PBE run on Fe (space group #139) finished: density of states within about 0.4 eV of the Fermi level = 1.259 states/eV per atom, largest spin moment on one atom = 1.547 μB [measured: Fe (fcc, Fm-3m): ordered moment 0.7 μB (for Fe, metastable fcc phase)]
LDA run on Fe2SnSi (space group #187) finished: density of states within about 0.4 eV of the Fermi level = 0.981 states/eV per atom, spin polarisation near the Fermi level = -58.10 %, largest spin moment on one atom = 1.066 μB
MS2 run on Hf2Ag (space group #65) finished: density of states within about 0.4 eV of the Fermi level = 1.190 states/eV per atom
PBE run on B2 MnZn (space group Pm-3m), +1.6% biaxial strain in the (001) plane finished: density of states within about 0.4 eV of the Fermi level = 0.609 states/eV per atom, highest zone-centre vibration of the computed cell = 238.6 cm⁻¹, largest spin moment on one atom = 3.323 μB, energy relative to the unstrained cell = 0.163 meV/atom, mean in-plane stress, positive in tension = 0.293 GPa [measured: unstrained Mn0.50Zn0.50 (alloy, β1, CsCl type, Pm-3m): ordered moment 3.4 μB (for Mn, canted, total Mn moment, neutron diffraction)]
GFN1-xTB (tight binding) run on NbW2MoS8 (space group #156), (0001)-plane biaxial strain: -1.5%, cell clamped out of plane (remark: doubtful: it relaxed to a cell whose proportions differ from the given one's by over 8%) finished: density of states within about 0.4 eV of the Fermi level = 0.263 states/eV per atom, energy relative to the unstrained cell = 4.901 meV/atom, mean in-plane stress, positive in tension = -3.262 GPa
r2SCAN+rVV10 run on NaVO2 (space group C2/m) finished: density of states within about 0.4 eV of the Fermi level = 0.405 states/eV per atom, largest spin moment on one atom = 1.745 μB [measured: ordered moment 0.98 μB (powder, for V)]
PBE run on Ca3Ru2O7 (space group #139) finished: density of states within about 0.4 eV of the Fermi level = 0.371 states/eV per atom, spin polarisation near the Fermi level = -30.27 %, largest spin moment on one atom = 1.063 μB [measured: Ca3Ru2O7 (orthorhombic bilayer Ruddlesden-Popper, Cmc21): ordered moment 1.95 μB (single crystal, for Ru, vibrating sample magnetometry)]
PBEsol run on MnP-type PdSi (space group #62) finished: density of states within about 0.4 eV of the Fermi level = 0.263 states/eV per atom
PBEsol run on SbVSe2Te2 (space group #10), (100)-plane biaxial strain: +2%, cell clamped out of plane finished: density of states within about 0.4 eV of the Fermi level = 0.508 states/eV per atom, largest spin moment on one atom = 1.106 μB, mean in-plane stress, positive in tension = 2.196 GPa
r2SCAN run on Pb3Si5Ge8 (space group #25), in the Sn3Si5Ge8 lattice finished: density of states within about 0.4 eV of the Fermi level = 0.091 states/eV per atom
r2SCAN run on TiMo2SiC4 (space group #156), P3m1 ordered phase, 10% dissimilar pairs finished: density of states within about 0.4 eV of the Fermi level = 0.438 states/eV per atom, energy relative to the P3m1 order with 20% unlike pairs = 27.18 meV/atom
LDA run on MoTiSe3Te (space group #11), +1% axial strain in the [100] direction finished: density of states within about 0.4 eV of the Fermi level = 0.370 states/eV per atom, energy relative to the unstrained cell = 0.941 meV/atom, uniaxial stress, positive in tension = 1.325 GPa
WC run on Y2Sc5N7 (space group #166) finished: density of states within about 0.4 eV of the Fermi level = 0.045 states/eV per atom
PBE run on cubic Ti2C, biaxial ε∥ = +1%, (001) plane finished: density of states within about 0.4 eV of the Fermi level = 0.532 states/eV per atom
r2SCAN run on TiNb4VN6 (space group #25), under 12 GPa pressure finished: density of states within about 0.4 eV of the Fermi level = 0.488 states/eV per atom
PBE run on L10 FePd, ferromagnetic finished: density of states within about 0.4 eV of the Fermi level = 0.721 states/eV per atom, spin polarisation near the Fermi level = -59.09 %, largest spin moment on one atom = 2.941 μB [measured: FePd (P4/mmm): ordered moment 3.01 μB (for Fe, extrapolated from room temperature to 0 K, by neutron diffraction)]
PBEsol run on tetragonal La4Ni3O10, +0.5% axial strain in the [001] direction finished: density of states within about 0.4 eV of the Fermi level = 0.234 states/eV per atom, spin polarisation near the Fermi level = -9.19 %, energy relative to the unstrained cell = 0.223 meV/atom, uniaxial stress, positive in tension = 1.063 GPa
LDA run on SbBP2 (space group #156), under 3 GPa pressure finished: density of states within about 0.4 eV of the Fermi level = 0.287 states/eV per atom
r2SCAN run on NbWTi2O8 (space group #8), biaxial ε∥ = -0.5%, (001) plane finished: density of states within about 0.4 eV of the Fermi level = 0.145 states/eV per atom, energy relative to the unstrained cell = 0.960 meV/atom, mean in-plane stress, positive in tension = -2.290 GPa
LAK run on Nb3CS2 (space group #164), under 12 GPa pressure finished: density of states within about 0.4 eV of the Fermi level = 0.582 states/eV per atom
WC run on TlIn (space group #166) finished: density of states within about 0.4 eV of the Fermi level = 0.540 states/eV per atom
rev-vdW-DF2 run on Re4SeTe7 (space group P3m1) finished: density of states within about 0.4 eV of the Fermi level = 0.795 states/eV per atom
PBEsol run on V2TaNbO8 (space group #44), ferromagnetic finished: density of states within about 0.4 eV of the Fermi level = 0.382 states/eV per atom, spin polarisation near the Fermi level = 83.16 %, largest spin moment on one atom = 1.682 μB
PBEsol run on Ru5Rh (space group Pmm2), +1.5% uniaxial strain along [100] finished: density of states within about 0.4 eV of the Fermi level = 0.923 states/eV per atom
PBEsol run on Hf2SSe2Te (space group P3m1), P3m1 order with 30% unlike pairs finished: density of states within about 0.4 eV of the Fermi level = 0.188 states/eV per atom
LDA run on Fe5NiTe6 (space group #164) (remark: doubtful: it relaxed to a cell whose proportions differ from the given one's by over 8%) finished: density of states within about 0.4 eV of the Fermi level = 1.048 states/eV per atom, spin polarisation near the Fermi level = -2.52 %, largest spin moment on one atom = 0.135 μB
BLYP run on Zr10Pb7 (space group #162) finished: density of states within about 0.4 eV of the Fermi level = 0.694 states/eV per atom
r2SCAN run on Nb3WO8 (space group #12) finished: density of states within about 0.4 eV of the Fermi level = 0.426 states/eV per atom
PBE run on Fe2PtPd (space group P4/mmm), spins alternating (100) planes finished: density of states within about 0.4 eV of the Fermi level = 1.026 states/eV per atom, largest spin moment on one atom = 2.955 μB, energy relative to the ferromagnetic start = 64.43 meV per Fe atom
PBE run on WSeTe (space group #6) finished: density of states within about 0.4 eV of the Fermi level = 0.297 states/eV per atom
PBE run on Ag9InSnSb (space group P4mm), +2.4% uniaxial strain along [110] finished: density of states within about 0.4 eV of the Fermi level = 0.316 states/eV per atom, energy relative to the unstrained cell = 2.427 meV/atom, uniaxial stress, positive in tension = 1.586 GPa
LDA run on Bi-II finished: density of states within about 0.4 eV of the Fermi level = 0.533 states/eV per atom